DFT (r2SCAN) gives RbLuAsI (space group R3m) (P = 4 GPa) a calculated minimum vertical band gap of 2.243 eV. DFT (PBE) gives GaAlN2 (space group Cm) (ε_biax = +2% in the (010) plane, all other strains zero) a me* of 0.22 m_e. DFT (PBE) predicts that Fe3CoPt2 (space group P3m1) has a total magnetic moment per atom of 1.68 Bohr magnetons per atom. DFT (PBEsol) predicts that HfZr2O6 (space group Immm) (P = 8 GPa) has a mean atomic volume of 10.4 Å^3/atom. GFN1-xTB (tight binding) predicts that GeSi5N8 (space group R-3m) (P = 3 GPa) (remark: doubtful) has a mh* (harmonic average over directions) of 3.221 m_e. PBE+D3(BJ) predicts that Hg2Ga2Se3Te (space group P3m1) has an E_form of -0.21 eV/atom. DFT-LDA predicts that KMgYN2 (space group P-4m2) (P = 2 GPa) has a calculated minimum vertical band gap of 1.780 eV. PET-OMAD-S (machine-learned potential) predicts that Sr6N2BiSb (space group Fm-3m) (remark: without LO-TO splitting) has a highest Γ-point phonon frequency of 412 cm^-1. RPBE predicts that cubic perovskite PbTiO3 has a mean atomic volume of 12.8 Å^3/atom. Measurements on PbTiO3 (P4mm) find a volume of 12.63 Å³/atom (diffraction). DFT-LDA gives Sn2SbCl (space group P-6m2) an elastic stiffness c44 of 25.04 GPa, a VRH Poisson's ratio of 0.361, a longitudinal wave speed cL in a polycrystal of 3.339 km/s, a polycrystalline transverse sound velocity of 1.556 km/s and a θD from the mean sound velocity of 170.0 K. DFT (PBEsol) predicts that CuZnCr4O8 (space group I-4m2) (ε_biax = +3.6% in the (100) plane, all other strains zero) has a total magnetic moment per atom of 0.01 Bohr magnetons per atom. PBE0@PBE predicts that CaIrO3-type Ga2O3 (space group Cmcm) has a calculated energy band gap of 3.44 eV. As measured, Ga2O3 (C2/m) has a band gap of 4.87 eV (single crystal). DFT (PBEsol) gives rock-salt HgS (space group Fm-3m) (P = 4 GPa) a mean atomic volume of 19.6 Å^3/atom. Experiment gives HgS (F-43m) at ambient pressure a volume of 25.05 Å³/atom (diffraction). DFT (PBE) gives Li3NbS4 (space group P-43m) a calculated density of 1.763 g cm⁻³, a mean nearest-neighbour (NN) spacing of 2.379 angstrom, a lattice parameter a of 6.109 angstrom and a Li-site bond length averaged over the 4 nearest neighbours of 2.546 angstrom. In the lab, Li3NbS4 (rock salt) shows a density of 2.92 g/cm³ (powder, mechanochemically prepared, may contain amorphous phase, gas pycnometry). DFT (PBEsol) gives LiCuAl2 (space group Fm-3m) a calculated density of 3.851 g cm⁻³, a mean nearest-neighbour (NN) spacing of 2.593 angstrom, a lattice parameter a of 5.988 angstrom and a Cu-site bond length averaged over the 8 nearest neighbours of 2.593 angstrom. DFT (PBEsol) gives Na2ZnHfO4 (space group C2/m) (+3.6% [010]/[100] shear strain) (remark: without LO-TO splitting) a highest Γ-point phonon frequency of 605 cm^-1. WC predicts that cubic SrNbO3 ([110] axis strained uniaxially by -0.5%) (remark: doubtful) has an electronic density of states near the Fermi level (within about 0.2 eV) of 0.247 states/eV per atom. DFT-LDA gives a sheet of Ga4TeSeS2 (+2% biaxial strain in its plane) a mh* (harmonic average over directions) of 0.205 m_e, a strain energy per atom of 7.028 meV atom⁻¹ and an average in-plane stress σ2D (+ tensile, − compressive) of 1.807 N/m. DFT (PBE) predicts that MoZrCrN3 (space group P3m1) (remark: not the ground state) has an electronic density of states near the Fermi level (within about 0.4 eV) of 0.480 states/eV per atom and a largest local magnetic moment (spin contribution) of 2.096 μB. DFT-LDA predicts that TiZrCN (space group P4/mmm) has a lowest Γ-point phonon frequency excluding acoustic modes (imaginary reported as negative) of 243.1 cm^-1. DFT (PBE) gives Hf2ZrMoC4 (space group C2/m) an electronic density of states near the Fermi level (within about 0.2 eV) of 0.361 states/eV per atom. DFT (PBEsol) gives TiNbSi2 (space group R-3m) a calculated energy band gap of 0.00 eV. CHGNet 0.3.0 (machine-learned potential) gives simple cubic Se (space group Pm-3m) (P = 4 GPa) a mean atomic volume of 21.2 Å^3/atom. Experimentally, Se (P21/c) at ambient pressure has a volume of 29.25 Å³/atom (150 K, diffraction). hybrid DFT (HSE06) predicts that PbGe3Se4 (space group Cm) (ε_biax = +2% in the (010) plane, all other strains zero) has a calculated minimum vertical band gap of 0.660 eV. DFT (PBEsol) gives Ni5AuZn6 (space group Pmmm) (+0.5% uniaxial strain along [100]) an electronic density of states near the Fermi level (within about 0.4 eV) of 0.346 states/eV per atom, a strain energy per atom of 0.048 meV atom⁻¹ and an axial stress under uniaxial loading (tensile positive) of 0.509 GPa. DFT (PBEsol) gives a 2D sheet of W2Se3O a mh* (harmonic average over directions) of 3.542 m_e. revTPSS predicts that Bi2RuFeO6 (space group R3) has an electronic density of states near the Fermi level (within about 0.2 eV) of 0.571 states/eV per atom, a spin polarization around the Fermi energy of 45.57 % and a largest local magnetic moment (spin contribution) of 3.780 μB. DFT (PBE) predicts that TaNbMo2Co12 (space group P-6m2) (+1% isotropic strain within the (0001) plane) has a lattice parameter a of 5.183 angstrom, a c of 8.183 angstrom, a calculated density of 10.23 g cm⁻³, a mean nearest-neighbour (NN) spacing of 2.500 angstrom, a shortest Ta–X distance (X in the first shell) of 2.584 angstrom and a longest Ta–neighbour distance in the first coordination sphere of 2.592 angstrom. SevenNet-0 (machine-learned potential) gives AgAuSe (space group Cmcm) (remark: without LO-TO splitting) a highest Γ-point phonon frequency of 187 cm^-1. EAM (force field) predicts that Fe3Co2Ni (space group P-3m1) (remark: without LO-TO splitting) has a highest Γ-point phonon frequency of 286 cm^-1. WC gives Al2Ir (space group I4/mcm) (on the lattice of Al2Cu) an electronic density of states near the Fermi level (within about 0.4 eV) of 0.660 states/eV per atom and a largest local magnetic moment (spin contribution) of 0.001 μB. DFT (PBEsol) predicts that SrLaZnNbO6 (space group F-43m) has an E_form of -2.89 eV/atom.